hexagonal NiSe (P63/mmc): calculated and measured properties

Lattice constant a. Calculations give 3.684 Å with rev-vdW-DF2, 3.621 Å with LDA, 3.651 Å with GGA-PBEsol, 3.652 Å with r²SCAN and 3.702 Å with GGA-PBE. In the lab it is 3.66 Å (NiAs type).

Volume. Calculations give 15.2 Å³/atom with r²SCAN, 15.95 Å³/atom with RPBE, 14.53 Å³/atom with SOGGA, 17.86 Å³/atom with vdW-DF2, 16.08 Å³/atom with LAK, 15.49 Å³/atom with GGA-PBE, 15.41 Å³/atom with SevenNet-0 (machine-learned potential), 15.4 Å³/atom with vdW-DF-cx, 15.14 Å³/atom with rSCAN, 15.39 Å³/atom with PET-OMat-S (machine-learned potential), 14.73 Å³/atom with GGA-PBEsol, 14.32 Å³/atom with LDA, 15.24 Å³/atom with TPSS and 15.9 Å³/atom with r²SCAN+rVV10. In the lab it is 15.55 Å³/atom (diffraction) and 15.51 Å³/atom (diffraction).

Density. Calculations give 7.755 g/cm³ with GGA-PBEsol, 7.483 g/cm³ with rev-vdW-DF2, 7.987 g/cm³ with LDA, 7.19 g/cm³ with r²SCAN+rVV10, 7.08 g/cm³ with r²SCAN and 7.38 g/cm³ with GGA-PBE. In the lab it is 7.2 g/cm³ (hexagonal, 298 K).

Lattice constant c. Calculations give 5.105 Å with GGA-PBEsol, 5.262 Å with r²SCAN, 5.197 Å with rev-vdW-DF2, 5.041 Å with LDA and 5.22 Å with GGA-PBE. Measurements give 5.36 Å (NiAs type).